## YMnAl [Pnma]
r2SCAN results
minimum manganese–aluminum bond distance d_min: 2.65 Å
minimum yttrium–manganese bond distance d_min: 3.12 Å

## TiSnF6 [C2/c]
r2SCAN results
theoretical spin-orbit-corrected direct band-gap energy: 3.03 eV

## Ca2AlSn2 [C2/m]
r2SCAN results
G-modulus: 17.6 GPa
Young's modulus: 46.6 GPa
Poisson ratio (ν): 0.32
density ρ: 4.19 g/cm^3
bulk modulus (K): 44.0 GPa
A^U: 2.1

## Ni5AuAl4 [P4/mmm]
r2SCAN results
interband contribution to ε_2 at 3 eV: 9.2
interband contribution to ε_2 at 5 eV: 8.1

## Y2Pd4ZnSi3 [P-4m2]
r2SCAN results
interband contribution to ε_2 at 3 eV: 6.6
interband contribution to ε_2 at 5 eV: 7.1

## Ir2ZrIn [Pmmm]
r2SCAN results
DOS at E_F with SOC: 0.25 per eV per atom

## RbAuS [Cmcm]
r2SCAN+rVV10 results
volume: 29 Å3/atom
lab value: volume = 29.63 Å³/atom (diffraction)

## Zr6AuBi [I4/mmm]
r2SCAN results
(ρλ)_max (worst transport axis): 22.3 ×10⁻¹⁶ Ω m²

## ScZrPd [Cmcm]
r2SCAN results
ω_p: 3.56 eV
root-mean-square Fermi velocity: 3.64 ×10⁵ m/s
figure of merit ρ_0λ: 15.6 ×10⁻¹⁶ Ω m²
ω_p,min: 1.90 eV
max. plasma freq.: 4.40 eV
resistivity–mean free path product along the best axis: 10.3 ×10⁻¹⁶ Ω m²

## Nb4WGe3 [I4/mcm]
r2SCAN results
real part ε_1 of the complex permittivity for 633 nm light: 3.8
imaginary part of the relative permittivity at 633 nm: 26

## Ba3Nb2MoO9 [P-3m1]
r2SCAN+U results
volume dependence of the magnetic moment, ∂ln m/∂ln V: 0.76
bulk modulus (K): 171 GPa

## MnNbO4 [I-4m2]
r2SCAN+U results
interband contribution to ε_2 at 3 eV: 2.8
interband contribution to ε_2 at 5 eV: 5.6

## SrAg3O4 [Pm-3n]
r2SCAN results
average Bader volume of Ag: 16.1 Å^3
average Bader volume of Sr: 15.3 Å^3
average Bader volume of O: 11.9 Å^3

## Mg2SeS [I-42d]
HSE06 results
theoretical E_gap: 4.0 eV

## CuIn2SbO6 [R3]
r2SCAN results
volume: 13 Å3/atom

## YAg3Al2 [Cmmm]
r2SCAN results
reflectance at 450 nm: 48 %
reflectance at 550 nm: 43 %
reflectance at 633 nm: 49 %
reflectance at 650 nm: 50 %

## Ba2Mo2N5 [C2/m]
r2SCAN results
average Bader volume of Ba: 24.9 Å^3
average Bader volume of Mo: 11.3 Å^3
average Bader volume of N: 15.7 Å^3

## Cu8O7 [I-4m2]
r2SCAN+U results
DOS at the Fermi level: 0.13 per eV per atom

## PdPtAu [P3m1]
r2SCAN results
interband contribution to ε_2 at 0.5 eV: 96
interband contribution to ε_2 at 0.75 eV: 57
interband contribution to ε_2 at 1 eV: 43
interband contribution to ε_2 at 1.25 eV: 34
interband contribution to ε_2 at 1.5 eV: 26
interband contribution to ε_2 at 2 eV: 18

## HfCoNiSi2 [I-4m2]
r2SCAN results
stiffness coefficient c11: 293 GPa
stiffness coefficient c12: 111 GPa
stiffness coefficient c13: 141 GPa
stiffness coefficient c33: 329 GPa
stiffness coefficient c44: 113 GPa
stiffness coefficient c66: 116 GPa

## SrCuScTe2S [Cmcm]
r2SCAN results
a-axis hole effective mass: 0.21 mₑ
m*_h,b: 0.66 mₑ
effective hole mass along the crystallographic c axis: 1.9 mₑ

## K2InTiBr6 [P-1]
r2SCAN+U+rVV10 results
volume: 33 Å3/atom

## Na2UZrN4 [P2/m]
r2SCAN results
uranium 6d occupation number per atom: 2.0
VBM-referenced center of mass of the occupied U 6d partial DOS: -3.19 eV
uranium 5f occupation number per atom: 2.6
VBM-referenced center of mass of the occupied U 5f partial DOS: -1.69 eV
zirconium 4d occupation number per atom: 2.1
VBM-referenced center of mass of the occupied Zr 4d partial DOS: -2.81 eV

## BaSrMgCl6 [P-31c]
r2SCAN+rVV10 results
electron eff. mass (ab plane): 0.42 mₑ
m_e* along c: 0.47 mₑ